Calculated properties

At the r2SCAN+rVV10 level, the cubic LiNi2Si (110) surface (Fm-3m, cubic) (7.7 Å film) shows a density of states N(E) averaged over approximately E_F ± 0.2 eV of 0.414 states/eV per atom.
According to DFT (r2SCAN), Bi_Nb in wolframite-type scandium niobate (P2/c, monoclinic) (1 in 4) has a theoretical max. energy gap near E_F of 2.752 eV and a theoretical HOMO-LUMO gap of 2.752 eV. As measured, undoped ScNbO4 (monoclinic wolframite-type, P2/c) has a band gap of 4.8 eV (powder, UV-vis diffuse reflectance).
At the PET-MAD-S 1.6 (machine-learned potential) level, K_Ra in cubic RaHfO3 (Pm-3m, cubic) (1 in 8) shows a substitution energy of 0.44 eV.
According to DFT-PBEsol, a neutral Sc-on-Zn antisite in ScPdZn4 (F-43m) (24-atom cell) has a density of states N(E) averaged over approximately E_F ± 0.4 eV of 0.647 states/eV per atom.
According to DFT-PBEsol, the tetragonal Sc4Ru3Fe (100) surface (I4/mmm, tetragonal) (4.5 Å film) has a maximum atom-resolved spin moment of 2.450 Bohr magnetons.
According to DFT-PBEsol, the orthorhombic AgAl (001) surface (Pmmn, orthorhombic) (4.7 Å film) (remark: doubtful) has a density of states N(E) averaged over approximately E_F ± 0.2 eV of 0.446 states/eV per atom.
According to hybrid DFT (HSE06), Ni_B in c-boron arsenide (1 in 27) (remark: doubtful: the moment doesn't fit the electron count, so bands are partly filled on this k-mesh) has a theoretical max. energy gap near E_F of 0.282 eV, a theoretical HOMO-LUMO gap of 0.000 eV, a total spin magnetic moment of the cell of 1.25 Bohr magnetons and a maximum atom-resolved spin moment of 0.590 Bohr magnetons. In experiments on undoped BAs (zincblende, F-43m), the band gap is 1.82 eV.
At the DFT-PBEsol level, neutral Vac_Fe (10-fold site) in rhombohedral YTi2Fe9 (R-3m, rhombohedral) (36-atom cell) (remark: doubtful: it relaxed to a cell whose proportions differ from the given one's by over 8%) shows a density of states N(E) averaged over approximately E_F ± 0.4 eV of 1.041 states/eV per atom, a spin polarisation in the vicinity of the Fermi level of -6.53 %, a total spin magnetic moment of the cell of 36.39 Bohr magnetons and a maximum atom-resolved spin moment of 2.032 Bohr magnetons.
At the optB88-vdW level, Cd_Ag (site 2 of 2) in orthorhombic Ag2La4HgSn (Pmmm, orthorhombic) (25% Cd) shows a density of states N(E) averaged over approximately E_F ± 0.4 eV of 1.049 states/eV per atom.
At the mBEEF level, neutral Vac_Ge (next to 1 Ge and 3 Si) in monoclinic Ge4Si9C (Cm, monoclinic) (28-atom cell, from the pure elements) (remark: doubtful: it includes the strain energy of another functional's geometry) shows a ΔE_f of 3.10 eV.
According to SCAN+rVV10, Al_Ga in cubic Ba2GaSn6 (Fm-3m, cubic) (1 in 4) has a density of states N(E) averaged over approximately E_F ± 0.4 eV of 0.514 states/eV per atom.
According to MACE-MPA-0 (machine-learned potential), tetragonal LaRhGeO (P4/nmm, tetragonal) (remark: without LO-TO splitting) has a highest optical phonon frequency at Γ of 391 cm⁻¹.
At the HSEsol level, the tetragonal Sc4RhGa3 (110) surface (P4/mmm, tetragonal) (9.3 Å film) shows a theoretical band-gap energy of 0.00 eV.
At the DFT-PBEsol level, the tetragonal SrPd4Si2 (001) surface (P4_2/mnm, tetragonal) (9.4 Å film) shows a γ_surf of 1.55 J m-2.
According to r2SCAN+SOC, Li substituting for Mg (site 3 of 3) in Mg5Y3 (Cmmm) (1 in 20) has a density of states N(E) averaged over approximately E_F ± 0.4 eV of 0.792 states/eV per atom.
At the HLE16 level, the (100) surface of InGaSSe (Pmn21) (5.8 Å film) shows a CBM depth below vacuum of 5.59 eV.